Within PET-OMat-S (machine-learned potential), NiCrBaAs₂ [I4̄m2, tetragonal] is found to have an elastic constant C44 of 35.39 GPa, a Poisson's ratio (Voigt–Reuss–Hill average) of 0.275, a longitudinal wave speed cL in a polycrystal of 4.034 km s⁻¹, a transverse elastic wave velocity in the polycrystal of 2.247 km s⁻¹ and a Debye temperature derived from elastic moduli of 269.9 K.
SnCdCs₂Br₆ [Fm3̄m, cubic] was studied in DFT-PBEsol, where its elastic constant C44 equals 7.22 GPa, its Poisson's ratio (Voigt–Reuss–Hill average) equals 0.322, its longitudinal wave speed cL in a polycrystal equals 2.971 km s⁻¹, its transverse elastic wave velocity in the polycrystal equals 1.524 km s⁻¹ and its Debye temperature derived from elastic moduli equals 154.5 K.
Al₃RhIrMo₃ [P3m1, trigonal] was studied in DFT-PBEsol, where its elastic constant C44 equals 73.14 GPa, its Poisson's ratio (Voigt–Reuss–Hill average) equals 0.321, its longitudinal wave speed cL in a polycrystal equals 5.944 km s⁻¹, its transverse elastic wave velocity in the polycrystal equals 3.051 km s⁻¹ and its Debye temperature derived from elastic moduli equals 408.6 K.
HgLi₂SiSe₄ [I4̄2m, tetragonal] was studied in PET-OMAD-S+D3(BJ) (machine-learned potential), where its elastic constant C44 equals 12.28 GPa, its Poisson's ratio (Voigt–Reuss–Hill average) equals 0.357, its longitudinal wave speed cL in a polycrystal equals 3.422 km s⁻¹, its transverse elastic wave velocity in the polycrystal equals 1.613 km s⁻¹ and its Debye temperature derived from elastic moduli equals 191.7 K.
In₃PdCu₂Y₃ [P6̄2m, hexagonal] was studied in PET-MAD-S 1.6 (machine-learned potential) (remark: doubtful: it relaxed to a cell whose proportions differ from the given one's by over 8%), where its elastic constant C44 equals 57.19 GPa, its Γ-point frequency of the computational cell's topmost phonon branch equals 169.8 1/cm, its formation energy referenced to the P6̄2m phases of YCuIn and YPdIn equals 10.71 meV/atom, its Poisson's ratio (Voigt–Reuss–Hill average) equals 0.308, its longitudinal wave speed cL in a polycrystal equals 4.040 km s⁻¹ and its transverse elastic wave velocity in the polycrystal equals 2.126 km s⁻¹.
Within SevenNet-0 (machine-learned potential), Hf2Ti3Ir [R-3m] is found to have an elastic constant C44 of 24.59 GPa, a Poisson's ratio (Voigt–Reuss–Hill average) of 0.441, a longitudinal wave speed cL in a polycrystal of 3.970 km s⁻¹, a transverse elastic wave velocity in the polycrystal of 1.286 km s⁻¹ and a Debye temperature derived from elastic moduli of 165.6 K.
Sc10CuAu [I4/mmm] was studied in PET-OMat-S (machine-learned potential), where its elastic constant C44 equals 38.74 GPa, its Poisson's ratio (Voigt–Reuss–Hill average) equals 0.317, its longitudinal wave speed cL in a polycrystal equals 4.468 km s⁻¹, its transverse elastic wave velocity in the polycrystal equals 2.312 km s⁻¹ and its Debye temperature derived from elastic moduli equals 271.9 K.
Within PET-OMat-S (machine-learned potential), Zr₂YN₃ [P3̄m1, trigonal] is found to have an elastic constant C44 of 154.5 GPa, a Poisson's ratio (Voigt–Reuss–Hill average) of 0.221, a longitudinal wave speed cL in a polycrystal of 7.601 km s⁻¹, a transverse elastic wave velocity in the polycrystal of 4.547 km s⁻¹ and a Debye temperature derived from elastic moduli of 639.8 K.
Within PET-MAD-S 1.6 (machine-learned potential), AgTaW2Mo4 [P4/mmm] is found to have an elastic constant C44 of 93.92 GPa, a Poisson's ratio (Voigt–Reuss–Hill average) of 0.309, a longitudinal wave speed cL in a polycrystal of 4.956 km s⁻¹, a transverse elastic wave velocity in the polycrystal of 2.604 km s⁻¹ and a Debye temperature derived from elastic moduli of 343.1 K.
Within PET-MAD-S 1.6 (machine-learned potential), InB2P2Sb [P3m1] is found to have an elastic constant C44 of 51.10 GPa, a Poisson's ratio (Voigt–Reuss–Hill average) of 0.240, an empirical Vickers hardness estimate of 8.620 GPa, a longitudinal wave speed cL in a polycrystal of 5.839 km s⁻¹, a transverse elastic wave velocity in the polycrystal of 3.416 km s⁻¹ and a Debye temperature derived from elastic moduli of 429.4 K.
Within MACE-MPA-0 (machine-learned potential), CuRu₄MoNb₂ [P4/mmm, tetragonal] (remark: doubtful: it relaxed to a cell whose proportions differ from the given one's by over 8%) is found to have an elastic constant C44 of 110.0 GPa, a Poisson's ratio (Voigt–Reuss–Hill average) of 0.352, a longitudinal wave speed cL in a polycrystal of 6.123 km s⁻¹, a transverse elastic wave velocity in the polycrystal of 2.927 km s⁻¹ and a Debye temperature derived from elastic moduli of 397.2 K.
Within PET-OMat-S+D3(BJ) (machine-learned potential), TlGa₅InSb₇ [R3m, rhombohedral] is found to have an elastic constant C44 of 20.26 GPa, a Poisson's ratio (Voigt–Reuss–Hill average) of 0.282, a longitudinal wave speed cL in a polycrystal of 3.635 km s⁻¹, a transverse elastic wave velocity in the polycrystal of 2.001 km s⁻¹ and a Debye temperature derived from elastic moduli of 211.8 K.
Within SevenNet-l3i5+D3(BJ) (machine-learned potential), RbGaSbH [P3m1] is found to have an elastic constant C44 of 15.32 GPa, a Poisson's ratio (Voigt–Reuss–Hill average) of 0.302, a longitudinal wave speed cL in a polycrystal of 3.096 km s⁻¹, a transverse elastic wave velocity in the polycrystal of 1.649 km s⁻¹ and a Debye temperature derived from elastic moduli of 185.4 K.
Within PET-OMAD-S (machine-learned potential), InAlPBi [P4̄m2, tetragonal] is found to have an elastic constant C44 of 27.07 GPa, a Poisson's ratio (Voigt–Reuss–Hill average) of 0.326, a longitudinal wave speed cL in a polycrystal of 3.744 km s⁻¹, a transverse elastic wave velocity in the polycrystal of 1.902 km s⁻¹ and a Debye temperature derived from elastic moduli of 208.5 K.
Mo₄NbV [P3̄m1, trigonal] was studied in DFT-PBEsol, where its elastic constant C44 equals 119.5 GPa, its Poisson's ratio (Voigt–Reuss–Hill average) equals 0.320, its longitudinal wave speed cL in a polycrystal equals 6.357 km s⁻¹, its transverse elastic wave velocity in the polycrystal equals 3.271 km s⁻¹ and its Debye temperature derived from elastic moduli equals 439.9 K.
In₂CdGeN₄ [I4̄2m, tetragonal] was studied in PET-OMat-S (machine-learned potential), where its elastic constant C44 equals 81.16 GPa, its Poisson's ratio (Voigt–Reuss–Hill average) equals 0.315, its longitudinal wave speed cL in a polycrystal equals 5.513 km s⁻¹, its transverse elastic wave velocity in the polycrystal equals 2.864 km s⁻¹ and its Debye temperature derived from elastic moduli equals 388.6 K.
Within PET-OMAD-S (machine-learned potential), Ru₂TiGe [P4/mmm, tetragonal] is found to have an elastic constant C44 of 106.2 GPa, a Poisson's ratio (Voigt–Reuss–Hill average) of 0.275, a longitudinal wave speed cL in a polycrystal of 6.196 km s⁻¹, a transverse elastic wave velocity in the polycrystal of 3.450 km s⁻¹ and a Debye temperature derived from elastic moduli of 479.4 K. In the lab, Ru2TiGe (Fm-3m) shows a Debye temperature of 487 K (polycrystal, calorimetric, low-temperature heat capacity).
stannite HgCu₂GeTe₄ [I4̄2m, tetragonal] was studied in DFT (r2SCAN), where its elastic constant C44 equals 30.64 GPa, its Poisson's ratio (Voigt–Reuss–Hill average) equals 0.310, its longitudinal wave speed cL in a polycrystal equals 3.492 km s⁻¹, its transverse elastic wave velocity in the polycrystal equals 1.831 km s⁻¹ and its Debye temperature derived from elastic moduli equals 199.1 K.
VZnAgS₄ [I4̄, tetragonal] was studied in PET-OMAD-S (machine-learned potential), where its elastic constant C44 equals 14.60 GPa, its Γ-point frequency of the computational cell's topmost phonon branch equals 458.1 1/cm, its Poisson's ratio (Voigt–Reuss–Hill average) equals 0.321, its longitudinal wave speed cL in a polycrystal equals 3.485 km s⁻¹, its transverse elastic wave velocity in the polycrystal equals 1.790 km s⁻¹ and its Debye temperature derived from elastic moduli equals 213.7 K.
Within MACE-MPA-0 (machine-learned potential), AlCuLaSi₂ [I4̄m2, tetragonal] is found to have an elastic constant C44 of 43.89 GPa, a Poisson's ratio (Voigt–Reuss–Hill average) of 0.286, a longitudinal wave speed cL in a polycrystal of 5.381 km s⁻¹, a transverse elastic wave velocity in the polycrystal of 2.943 km s⁻¹ and a Debye temperature derived from elastic moduli of 372.1 K.
BaSr2Zn [P4/mmm] was studied in MACE-MPA-0 (machine-learned potential), where its elastic constant C44 equals 10.52 GPa, its Poisson's ratio (Voigt–Reuss–Hill average) equals 0.255, its longitudinal wave speed cL in a polycrystal equals 2.943 km s⁻¹, its transverse elastic wave velocity in the polycrystal equals 1.688 km s⁻¹ and its Debye temperature derived from elastic moduli equals 159.1 K.
LiAg₄I₅ [R3̄m, rhombohedral] was studied in MACE-MPA-0 (machine-learned potential), where its elastic constant C44 equals 9.71 GPa, its Poisson's ratio (Voigt–Reuss–Hill average) equals 0.347, its longitudinal wave speed cL in a polycrystal equals 2.633 km s⁻¹, its transverse elastic wave velocity in the polycrystal equals 1.274 km s⁻¹ and its Debye temperature derived from elastic moduli equals 138.7 K.
GaPt₂Ag₄Si [P6̄m2, hexagonal] was studied in PET-OMAD-S (machine-learned potential), where its elastic constant C44 equals 43.58 GPa, its Poisson's ratio (Voigt–Reuss–Hill average) equals 0.388, its longitudinal wave speed cL in a polycrystal equals 3.889 km s⁻¹, its transverse elastic wave velocity in the polycrystal equals 1.665 km s⁻¹ and its Debye temperature derived from elastic moduli equals 218.9 K.
Al₃Pt₂Y [P6/mmm, hexagonal] was studied in PET-OMAD-S (machine-learned potential), where its elastic constant C44 equals 69.68 GPa, its Poisson's ratio (Voigt–Reuss–Hill average) equals 0.271, its longitudinal wave speed cL in a polycrystal equals 4.919 km s⁻¹, its transverse elastic wave velocity in the polycrystal equals 2.755 km s⁻¹ and its Debye temperature derived from elastic moduli equals 353.7 K.
Within PET-MAD-S 1.6+D3(BJ) (machine-learned potential), GaIn₃ScN₅ [R3m, rhombohedral] is found to have an elastic constant C44 of 44.55 GPa, a Poisson's ratio (Voigt–Reuss–Hill average) of 0.331, a longitudinal wave speed cL in a polycrystal of 6.030 km s⁻¹, a transverse elastic wave velocity in the polycrystal of 3.032 km s⁻¹ and a Debye temperature derived from elastic moduli of 416.1 K.
Within DFT-PBEsol, AlGa₂InSb₄ [R3m, rhombohedral] is found to have an elastic constant C44 of 23.82 GPa, a Poisson's ratio (Voigt–Reuss–Hill average) of 0.275, an empirical Vickers hardness estimate of 3.933 GPa, a longitudinal wave speed cL in a polycrystal of 3.985 km s⁻¹, a transverse elastic wave velocity in the polycrystal of 2.221 km s⁻¹ and a Debye temperature derived from elastic moduli of 236.4 K.
Within PET-OMAD-S (machine-learned potential), AlTl₂H₅ [P4/mmm, tetragonal] is found to have an elastic constant C44 of 12.27 GPa, a Poisson's ratio (Voigt–Reuss–Hill average) of 0.276, a longitudinal wave speed cL in a polycrystal of 2.833 km s⁻¹, a transverse elastic wave velocity in the polycrystal of 1.575 km s⁻¹ and a Debye temperature derived from elastic moduli of 213.3 K.
Within SevenNet-0 (machine-learned potential), Zr₂Hf₂C [P4/mmm, tetragonal] is found to have an elastic constant C44 of 18.12 GPa, a Poisson's ratio (Voigt–Reuss–Hill average) of 0.371, a longitudinal wave speed cL in a polycrystal of 4.422 km s⁻¹, a transverse elastic wave velocity in the polycrystal of 2.000 km s⁻¹ and a Debye temperature derived from elastic moduli of 250.2 K.
SnZnCuAgTe₄ [I4̄, tetragonal] was studied in DFT (LDA), where its elastic constant C44 equals 27.57 GPa, its Poisson's ratio (Voigt–Reuss–Hill average) equals 0.337, its longitudinal wave speed cL in a polycrystal equals 3.598 km s⁻¹, its transverse elastic wave velocity in the polycrystal equals 1.785 km s⁻¹ and its Debye temperature derived from elastic moduli equals 194.0 K.
Within MACE-MPA-0 (machine-learned potential), NiHf₅ [P4/mmm, tetragonal] is found to have an elastic constant C44 of 49.38 GPa, a Poisson's ratio (Voigt–Reuss–Hill average) of 0.345, a longitudinal wave speed cL in a polycrystal of 3.495 km s⁻¹, a transverse elastic wave velocity in the polycrystal of 1.700 km s⁻¹ and a Debye temperature derived from elastic moduli of 208.9 K.
Within DFT-PBEsol, AgNaSe [P6₃/mmc, hexagonal] is found to have an elastic constant C44 of 11.45 GPa, a Poisson's ratio (Voigt–Reuss–Hill average) of 0.331, a longitudinal wave speed cL in a polycrystal of 3.214 km s⁻¹, a transverse elastic wave velocity in the polycrystal of 1.615 km s⁻¹ and a Debye temperature derived from elastic moduli of 192.6 K.
Within PET-OMat-S (machine-learned potential), Al₂ZnRhSr [I4mm, tetragonal] is found to have an elastic constant C44 of 33.51 GPa, a Poisson's ratio (Voigt–Reuss–Hill average) of 0.325, a longitudinal wave speed cL in a polycrystal of 4.341 km s⁻¹, a transverse elastic wave velocity in the polycrystal of 2.211 km s⁻¹ and a Debye temperature derived from elastic moduli of 269.9 K.